compound & symmetry & case & method & remark & result & measured \\
\hline
rhombohedral AuBiSe$_{2}$ & R$\bar{3}$m & - & PET-OMat-S (machine-learned potential) & without LO-TO splitting & top zone-centre optical mode 141 cm^-1 & - \\
tetragonal HfSn$_{3}$S$_{8}$ & P$\bar{4}$m2 & - & PET-MAD-S 1.6 (machine-learned potential) & doubtful: it includes the strain energy of another functional's geometry & E$_{f}$ -0.60 eV atom⁻¹ & - \\
monoclinic In$_{2}$Ge$_{2}$O$_{7}$ & - & -1% [010] uniaxial strain & DFT (PBEsol) & - & longest In–neighbour distance in the first coordination sphere 2.219 Å; mean transverse normal strain 0.335 % & - \\
rhombohedral Ga$_{4}$I$_{7}$ & R$\bar{3}$m & - & DFT (r2SCAN) & - & atomic volume 40.7 Å^3/atom & - \\
monoclinic MgPdTe$_{4}$ & P2$_{1}$/c & +1% (010) biaxial strain, out-of-plane dimension fixed & DFT (PBE) & - & density of states N(E) averaged over approximately E$_{F}$ ± 0.4 eV 0.464 states/eV per atom; total energy per atom referenced to zero strain 1.831 meV atom⁻¹; average of the two in-plane principal stresses (tension taken as positive) 0.972 GPa & - \\
tetragonal ordered Mg$_{0.2}$Hg$_{0.8}$S & I$\bar{4}$ & +1.5% [110] uniaxial strain & RPBE+D3 & - & theoretical minimum direct band gap 0.344 eV & - \\
tetragonal CaSe$_{2}$ & I4/mmm & +1% [001] uniaxial strain & PBE+D3(BJ) & doubtful: the gap is so narrow that the bands may be crossed or inverted & theoretical VBM–CBM gap 0.14 eV & - \\
orthorhombic ordered Ta$_{0.5}$Nb$_{0.5}$O$_{2}$ & Pmmm & +2.4% strain along the [010] axis, no transverse cell relaxation & DFT (r2SCAN) & doubtful & total energy per atom referenced to zero strain 11.05 meV atom⁻¹ & - \\
monoclinic Ti$_{3}$VO$_{6}$ & Pm & -2% [010] uniaxial strain & PET-OMat-S (machine-learned potential) & doubtful: it relaxed to a cell whose proportions differ from the given one's by over 8% & total energy per atom referenced to zero strain 2.937 meV atom⁻¹; σ$_{uniaxial}$ (tensile > 0) -4.034 GPa & - \\
tetragonal K$_{2}$PdCl$_{4}$ & P4/mmm & - & hybrid DFT (HSE06) & - & theoretical minimum direct band gap 2.855 eV & optical gap = 1.83 eV (single crystal, 8 K, optical absorption) \\
CaMnSi & P4/nmm & +0.75% uniaxial strain along [001] & DFT (PBE) & - & density of states N(E) averaged over approximately E$_{F}$ ± 0.2 eV 0.718 states/eV per atom; spin polarisation near the Fermi level -13.53 %; maximum local spin moment 2.059 Bohr magnetons & unstrained CaMnSi (P4/nmm): ordered moment = 3.27 μB (powder, for Mn, neutron diffraction) \\
orthorhombic HfZrSi$_{2}$O$_{8}$ & Pmmm & - & SevenNet-0 (machine-learned potential) & - & atomic volume 10.7 Å^3/atom & - \\
rhombohedral ordered Sc$_{0.5}$In$_{0.5}$N & R$\bar{3}$m & - & PET-OMat-S (machine-learned potential) & - & C$_{44}$ 74.37 GPa & - \\
Sc2In2GaN5 & Cm & +4.5% shear strain between [100] and [010] & DFT (r2SCAN) & - & total energy per atom referenced to zero strain 4.659 meV atom⁻¹; shear stress 2.403 GPa & - \\
orthorhombic In$_{2}$BiBr & Imm2 & - & DFT (PBEsol) & - & atomic volume 30.1 Å^3/atom & - \\
Rb2AgInCl6 double perovskite & - & at the lattice parameters of Cs2AgInCl6 & DFT (PBEsol) & - & theoretical minimum direct band gap 0.781 eV & - \\